Calculated properties

Formula & Symmetry & Case & Functional & Remark & Result & experimental value \\
\hline
Sr5Nb4O15 & P321 & element: O & harmonic phonons in HSE06 (as a correction to r²SCAN's) & - & lowest ω_opt(Γ) from HSE06 (< 0 if imaginary) 57 cm⁻¹; HSE06 highest zone-center phonon frequency without the non-analytical correction 874 cm⁻¹; phonon ω_min over cell-doubling q (HSE06, < 0 if imaginary) 8 cm⁻¹; wavenumber of the largest imaginary mode at the HSE06 level (written as negative, 0 if absent) 0 cm⁻¹; highest HSE06 phonon frequency 875 cm⁻¹; average phonon frequency (HSE06) 324 cm⁻¹ & - \\
AlAcO3 & Pm-3m & temperature: 300 & Boltzmann equation in PET-MAD, on a structure that the potential relaxed and DFT didn't & - & mean phonon thermal conductivity κph at 300 K from the Peierls-Boltzmann equation with a learned interatomic potential 16.53 W/(m·K); κph at 300 K along the most thermally conductive direction, from the BTE using a machine learning potential (MLP) 16.53 W/(m·K); smallest eigenvalue of κ_lat (ML potential, phonon BTE, T = 300 K) 16.53 W/(m·K); lattice thermal conductivity anisotropy ratio κ_max/κ_min at 300 K (BTE, machine-learned potential) 1.00; κL,avg (300 K, isotopically pure, BTE, MLIP) 16.55 W/(m·K); mean relative phonon linewidth at 300 K (BTE, machine-learning potential) 1.56 % & - \\
ScTaIr2BiSb & #82 & - & r²SCAN & - & V/N 20.9 Å^3/atom & - \\
Mg2Pb & P42/mnm & (100) surface & r²SCAN & perhaps lowered by a distortion & surface energy σ 0.33 J m⁻² & - \\
Ni2Ga2Ge2O9 & #165 & temperature: 300 & r²SCAN+U & without scattering by spins & lattice thermal conductivity along the most conductive direction at 300 K (BTE, r2SCAN+U) 15.43 W/(m·K); average κL at 300 K without isotope scattering (r2SCAN+U, phonon BTE) 12.71 W/(m·K); r2SCAN+U phonon thermal conductivity in the a direction at 300 K from Boltzmann transport theory 10.94 W/(m·K); b-axis lattice thermal conductivity κl at T = 300 K from Boltzmann transport theory at the r²SCAN+U level 10.94 W/(m·K); lattice thermal conductivity along the c axis at 300 K (BTE, r2SCAN+U) 15.43 W/(m·K) & - \\
TiW3Cu & P4/nmm & - & Meep, on r²SCAN & - & ER of the wire-grid polarizer (WGP) at 365 nm 36.9 dB; wire-grid transmittance T at λ = 365 nm 65 % & - \\
WSeS & P-6m2 & - & r²SCAN+rVV10 & - & theoretical density 8.31 g/cm^3; formation energy ΔEcp relative to the most competing phases 20 meV atom⁻¹; energy of cohesion 5.45 eV atom⁻¹ & - \\
Cs2NiSe16 & P-4b2 & temperature: 300 & Boltzmann equation in r²SCAN+rVV10 & - & isotropic average of the lattice thermal conductivity tensor at 300 K (Boltzmann transport, r2SCAN meta-GGA) 0.29 W/(m·K); 300 K lattice thermal conductivity (LTC) in the lowest-κ direction from r2SCAN Boltzmann transport calculations 0.21 W/(m·K); max/min LTC anisotropy at 300 K (DFT-r2SCAN + BTE) 1.51; mean relative phonon linewidth at 300 K (dispersion-corrected r2SCAN) 5.9 %; relative coherence contribution to the lattice thermal conductivity at 300 K (dispersion-corrected r2SCAN) 55 % & - \\
(001) Cs3RbTe3S3 surface & #1 & - & r²SCAN+rVV10 & - & surface energy σ 0.26 J m⁻² & - \\
ScOsGe & #189 & - & r²SCAN & - & formation energy -0.69 eV atom⁻¹ & - \\
Ag2InGaTe4 & #82 & - & r²SCAN & - & V/N 32.4 Å^3/atom & - \\
(211) Ba3GeO surface & #221 & - & r²SCAN+rVV10 & - & surface energy σ 0.64 J m⁻² & - \\
YScO4H2 & #166 & - & r²SCAN & - & theoretical electronic band gap 4.50 eV & - \\
CaFeSbO5 & #15 & - & r²SCAN+U & - & V/N 13.1 Å^3/atom & - \\
Tl2TeS & #69 & - & r²SCAN & - & formation energy -0.27 eV atom⁻¹ & - \\
Mn2IrBe3 & #194 & - & r²SCAN & - & maximum local magnetic moment 3.60 μ_B; magnetisation μ0M 0.00 T; Fermi-level spin polarization magnitude 0.00 %; energy gain of the FM state over the most stable alternative spin configuration -253 meV per magnetic atom & - \\
CuAuIn2Te4 & #82 & temperature: 300, mass of: Au, mass: 107.9 & Boltzmann equation in PET-MAD, on a structure that the potential relaxed and DFT didn't, with Au's mass set to 107.9 & - & average fractional linewidth Γ/ω at T = 300 K from the ML-potential phonon BTE with a fictitious mass for one atomic species 15.27 % & - \\
Y2H3F & #224 & - & r²SCAN & - & formation energy -1.50 eV atom⁻¹ & - \\
LiI & Fm-3m & - & HSE & - & theoretical electronic band gap 5.31 eV & band gap 6.1 eV (rock salt, mostly low-temperature values) \\
NaCu3S2 & #166 & - & r²SCAN+rVV10 & - & pressure derivative of the average refractive index (dn/dP) 72.55 10⁻³ per GPa; maximum stress-optic coefficient 31.49 per TPa; maximum acousto-optical figure of merit n⁶p²/(ρv³) for longitudinal sound waves 164.27 10⁻¹⁵ s³/kg; highest value of the Brillouin figure n⁷p²/(ρv) 4640 10⁻⁹ m² s/kg & - \\
1T-RhTe2 & #164 & - & optB86b-vdW & - & V/N 24.1 Å^3/atom & RhTe2 (Pa-3): volume 22.27 Å³/atom (diffraction) \\
BaPtO3 & #185 & temperature: 300 & Boltzmann equation in r²SCAN & - & lattice thermal conductivity along the least conductive direction at 300 K (r2SCAN) 1.88 W/(m·K); lattice thermal conductivity anisotropy κ_max/κ_min at 300 K (r2SCAN) 12.0; mode-averaged phonon linewidth normalized by frequency at 300 K with the r2SCAN meta-GGA 1.3 %; coherence fraction κC/(κP + κC) at 300 K from r2SCAN BTE calculations 3.55 % & - \\
NiBe3 & #139 & - & r²SCAN & - & V/N 8.3 Å^3/atom & - \\
GaAlSb2 & #160 & - & r²SCAN+rVV10 & - & B0 57 GPa & - \\